| Crystal | Symmetry | System | Functional | Volume [Å³ per atom] | observed |
|---|---|---|---|---|---|
| trigonal Ca2O3Pb | No. 164 | - | HSE06 hybrid DFT | 15 | - |
| fluorite-type platinum dialuminide | - | - | DFT (PBEsol) | 17 | volume 17.20 Å³/atom (diffraction) |
| trigonal FrKNaSb | No. 164 | - | DFT (PBEsol) | 42 | - |
| orthorhombic magnesium fluoride | No. 64 | - | DFT (PBEsol) | 12 | MgF2 (P42/mnm): volume 10.87 Å³/atom (diffraction) |
| Mn3Sn2 | Pnma | -1.5% biaxial strain in the (001) plane | DFT (PBEsol) | 15 | - |
| Cu2Ga4S6IBr | P1 | at 6 GPa | DFT (PBEsol) | 20 | - |
| PdPt4 | C2/m | at 4 GPa | DFT (PBEsol) | 15 | - |
| orthorhombic copper zinc silicon selenide | No. 31 | - | MACE-MPA-0 (machine-learned potential) | 22 | - |